1. Sc₃In₂GaN₆ [C2/m]: DFT (PBEsol) (remark: doubtful) average electron effective mass 0.06 m0
2. In₃Al₂P₄Sb [Cm]: PET-OMat-S+D3(BJ) (machine-learned potential) lowest Γ-point phonon frequency excluding acoustic modes (imaginary reported as negative) 38.23 cm-1
3. BaAgBi [P63/mmc], Sr substituting for Ba, 1 in 8: DFT (PBEsol) theoretical HOMO-LUMO energy gap ΔEHL 0.000 eV
4. chalcopyrite MgGeP₂, (110)-oriented surface, t_film = 4.1 Å: SCAN EA 4.35 eV
5. HfTiO₄ [P4̄2₁m]: HSEsol theoretical band-gap energy 3.78 eV; vs observed: HfTiO4 (orthorhombic, Pbcn): optical gap = 3.42 eV (film, annealed, indirect allowed transition, XPS Hf:Ti 0.38:0.62, optical absorption)
6. ε-InSe [P6̄m2]: PBE+D3(BJ) a-axis lattice constant 4.038 angstrom, unit-cell parameter c 16.61 angstrom, crystal density 5.487 g/cm^3, mean nearest-neighbour (NN) spacing 2.662 angstrom, average interlayer distance d 8.307 angstrom; vs observed: a = 4.005, c = 16.64 Å (X-ray diffraction); InSe (phase not stated): density = 5.55 g/cm³
7. cubic Ba₂YTaO₆, (110)-oriented surface, t_film = 9.0 Å: DFT (PBE) ionization potential 5.26 eV
8. SnSi₃ [Fmm2], (100)-oriented surface, H-passivated thin film, t = 8.1 Å: DFT (PBE) surface formation energy with respect to the bulk and H₂ molecules 0.176 J/m^2
9. PtPdSe₂S₂ [Pc], ultrathin sheet, 1 ML: GLLB-SC directionally averaged hole effective mass (harmonic mean) 0.849 m0
10. FeSb [P6₃/mmc], (101̄0)-oriented surface, t_film = 6.8 Å: DFT (PBE) DOS near EF (about ±0.2 eV) 1.503 states/eV per atom, spin polarization near the Fermi level -55.02 %, largest local spin magnetic moment μ_spin 2.027 μB
11. NbMoS2Se2 [P-6m2], As substituting for Se, 1 in 8: rev-vdW-DF2 DOS near EF (about ±0.4 eV) 0.430 states/eV per atom
12. KBiS2 [R-3m], (11-20) surface, 4.2 Å film: WC EA 2.20 eV